We ran SevenNet-l3i5 (machine-learned potential) on Ga5N3P2 (No. 160) (-1.5% equibiaxial strain in (0001)) and found that its cell volume per atom is 14.8 A^3/atom. When HfGa2-type TiAl2 (+2% equibiaxial strain in (001)) is calculated with PET-OMAD-S (machine-learned potential), the cell volume per atom is 16.0 A^3/atom. In experiments on unstrained TiAl2 (Cmmm), the volume is 16.09 Å³/atom (diffraction). We ran HSE on Pb5SnS3Te3 (No. 156) (+2.4% [0001] uniaxial strain) and found that its cell volume per atom is 30.2 A^3/atom. When NbZr2C2 (Immm) is calculated with SevenNet-0 (machine-learned potential), the cell volume per atom is 14.9 A^3/atom.